{"formula": "SrCaO₄(100)", "sg": "I422", "case": "film 4.9 angstroms in thickness", "xc": "PBE0@PBE", "computed band gap [eV]": 5.00}
{"formula": "Ge2SiN4", "sg": "Cc", "case": "neutral N vacancy (site 2 of 4), 28-atom cell, from the pure elements", "xc": "MACE-MPA-0 (machine-learned potential)", "E_f [eV]": 2.44}
{"formula": "Li₄Cl₃Br", "sg": "R3̄m", "case": "neutral vacant lithium site (next to 6 Cl), 32-atom host supercell, chemical potentials taken from the elemental phases", "xc": "DFT (PBEsol)", "remark": "doubtful: it includes the strain energy of another functional's geometry", "E_f [eV]": 4.16}
{"formula": "Ta", "case": "(111) film, thickness ≈ 10 Å, Fe substituted for the outermost Ta", "xc": "DFT (PBE)", "remark": "doubtful", "magnetization M [μB per atom]": 0.26}
{"formula": "TlH", "case": "sheet", "xc": "DFT (PBE)", "work function [eV]": 4.01}
{"formula": "Sc3GaC", "sg": "Pm-3m", "case": "neutral Sc-on-Ga antisite, 35-atom cell, from the pure elements", "xc": "DFT-LDA", "remark": "doubtful: it includes the strain energy of another functional's geometry", "E_f [eV]": 3.53}
{"formula": "B2 AlNi(110)", "sg": "Pm3̄m", "case": "film 10.1 angstroms in thickness", "xc": "DFT-LDA", "work function [eV]": 4.88, "lab value": "work function = 4.81 eV (CsCl structure (B2), (110) face, photoemission low-energy cutoff)"}
{"formula": "Sn₅SiC₆", "sg": "P31m", "xc": "SevenNet-l3i5 (machine-learned potential)", "bulk modulus B0 [GPa]": 121}